Computed values

formula  symmetry  system  measured  functional  remark  result
beta-Si3N4  P63/m  +2% biaxial strain in the (11-20) plane  unstrained Si3N4 (hexagonal, P63/m): a = 7.608, c = 2.911 Å (298 K, hexagonal form with the shorter c axis); unstrained Si3N4 (β, P63/m): density = 3.1 g/cm³ (ceramic, hot-pressed)  GGA-PBEsol  -  c-axis length 2.969 Å; density 3.099 g/cm³; average distance from each atom to its closest neighbor 1.746 Å; smallest first-neighbour distance of silicon 1.740 Å; distance from Si to its farthest first-shell neighbor 1.768 Å; perpendicular strain ε⊥ along the (11-20) normal -1.481 %
Li3CoF6  R-3  -  -  GGA-PBE  -  volume 10.4 Å^3/atom
C15 ScAl2  -  at 5 GPa  -  GGA-PBEsol  -  lowest optical phonon frequency at Γ (imaginary shown as negative) 168.7 1/cm
RuVNi2Si8  P4/mmm, No. 123  -  -  PET-OMat-S (machine-learned potential)  -  volume 14.2 Å^3/atom
MoSeTe  R3m  -  -  PBE+D3(BJ)  -  unit-cell parameter a 3.390 Å; c-axis length 19.68 Å; density 7.697 g/cm³; average distance from each atom to its closest neighbor 2.594 Å; smallest first-neighbour distance of tellurium 2.704 Å; distance from Te to its farthest first-shell neighbor 2.704 Å
Pt4GeSi3  Pm  -1% biaxial strain in the (001) plane  -  GGA-PBE  -  DOS near EF (about ±0.2 eV) 0.245 states/eV per atom; strain energy per atom 2.503 meV per atom; average in-plane stress (σxx + σyy)/2 (tensile > 0) -2.484 GPa
K2NiF6 (potassium hexafluoronickelate)  Fm-3m, No. 225  -  -  CHGNet 0.3.0 (machine-learned potential)  -  B0 23 GPa
2H-SiGe  -  -  -  PET-OMat-S (machine-learned potential)  -  energy relative to the P21 phase 15.49 meV per atom
Ga2SiO5  Pnnm  -  -  SevenNet-l3i5+D3(BJ) (machine-learned potential)  -  lowest optical phonon frequency at Γ (imaginary shown as negative) 79.65 1/cm
HfZr2NbO8  Pmm2  +2.4% biaxial strain in the (001) plane  -  WC  -  theoretical E_gap 0.00 eV
Sr2ZnMoO6  I4/m, No. 87  -  band gap = 2.7 eV (powder, diffuse reflectance)  HSE06@PBE  -  theoretical E_gap 4.16 eV
InAg3Se2  Pmmm, No. 47  -  -  PET-OMAD-S (machine-learned potential)  -  formation enthalpy 0.20 eV atom⁻¹
Sn4S3Se5  Cm  -  -  PET-OMAD-S+D3(BJ) (machine-learned potential)  without LO-TO splitting  highest-frequency Γ mode without LO–TO splitting 308 1/cm
AgInAsI  R3m, No. 160  -4.5% biaxial strain in the (11-20) plane  -  DFT-LDA  -  unit-cell parameter a 4.220 Å; c-axis length 21.19 Å; density 6.202 g/cm³; average distance from each atom to its closest neighbor 2.545 Å; smallest first-neighbour distance of arsenic 2.454 Å; distance from As to its farthest first-shell neighbor 2.587 Å
WMoTe4  Cm, No. 8  +1% biaxial strain in the (100) plane  -  rev-vdW-DF2  -  unit-cell parameter a 14.17 Å; cell length b 3.592 Å; c-axis length 6.222 Å; density 8.379 g/cm³; average distance from each atom to its closest neighbor 2.746 Å; smallest first-neighbour distance of tungsten 2.745 Å
SrCu2N2  P2/m, No. 10  +1.5% biaxial strain in the (010) plane  -  GGA-PBEsol  -  DOS near EF (about ±0.2 eV) 0.682 states/eV per atom; strain energy per atom 3.345 meV per atom; average in-plane stress (σxx + σyy)/2 (tensile > 0) 2.695 GPa
CsCl-type LaHg  -  +3% biaxial strain in the (001) plane  -  r²SCAN  -  density 9.400 g/cm³; average distance from each atom to its closest neighbor 3.394 Å; smallest first-neighbour distance of lanthanum 3.394 Å; distance from La to its farthest first-shell neighbor 3.394 Å; perpendicular strain ε⊥ along the (001) normal -4.803 %
BaPbZr2O6  Amm2, No. 38  -  -  GGA-PBEsol  -  volume 14.6 Å^3/atom
BiSbTe3  -  two-dimensional crystal, -3% biaxial strain in its plane  -  GGA-PBEsol  -  average distance from each atom to its closest neighbor 3.008 Å; out-of-plane distance between the outermost atoms 7.654 Å; smallest first-neighbour distance of bismuth 3.007 Å; distance from Bi to its farthest first-shell neighbor 3.202 Å
CaSnS3  P4mm, No. 99  -  -  GGA-PBE  -  formation enthalpy -0.88 eV atom⁻¹
Ga4Se3S  P3m1  -  -  DFT-LDA  -  theoretical E_gap 0.72 eV
Ni3Co3Al2  P-6m2, No. 187  -  -  SevenNet-l3i5 (machine-learned potential)  -  volume 11.4 Å^3/atom
Li2CO3 (lithium carbonate)  C2/m, No. 12  -  Li2CO3 (C2/c): formation enthalpy = -1200 kJ/mol (thermochemical compilation)  rSCAN  doubtful: it includes the strain energy of another functional's geometry  formation enthalpy -1.93 eV atom⁻¹
Hf2SnO6  Immm, No. 71  -  -  GGA-PBEsol  -  lowest optical phonon frequency at Γ (imaginary shown as negative) -180.4 1/cm